Computed values

orthorhombic SrCmVO4 (space group Aem2, orthorhombic) by r2SCAN+U => absolute value of eQV_zz/h at the vanadium nucleus 6.94 MHz, highest-frequency V NQR line 1.40 MHz
rhombohedral CaTiSb(PO4)3 (space group R3c, rhombohedral) by r2SCAN meta-GGA => elastic modulus c11 115 GPa, elastic modulus c12 71.3 GPa, elastic modulus c13 56.8 GPa, elastic modulus c33 161 GPa, elastic modulus c44 44.0 GPa, elastic modulus c14 -9.3 GPa
triclinic C6H9NO7S (space group P-1, triclinic) by r2SCAN+rVV10 => atomic volume 10.1 A^3/atom; vs measured: volume 10.75 Å³/atom (93 K, diffraction)
La3Ni2Ga4 (space group C2/m) by r2SCAN meta-GGA => free-carrier plasma frequency 2.43 eV, Fermi-surface rms average of vF 3.42 ×10⁵ m/s, figure of merit ρ0λ 30.9 ×10⁻¹⁶ Ω m², smallest intraband plasma frequency 1.72 eV, plasma frequency along the direction where it is highest 3.23 eV, figure of merit ρλ along the optimal transport axis 19.1 ×10⁻¹⁶ Ω m²